Computed values

[DFT-PBE] Ho3Co4P4 [Immm]: volume = 15 Å3/atom
[rev-vdW-DF2] alpha-lead(II) oxide, under biaxial strain of +0.75% in the (001) plane: volume = 21 Å3/atom; vs measured: unstrained PbO (P4/nmm): volume = 19.65 Å³/atom (30 K, diffraction)
[PBEsol0] hexagonal LiNa2CuSe2 [P-6m2], under biaxial strain of +1% in the (0001) plane: calculated bandgap energy = 2.1 eV
[DFT-PBEsol] rhombohedral ordered Hf0.4Zr0.6N [R-3m], +1.2% [1-100] uniaxial strain: calculated bandgap energy = 0.0 eV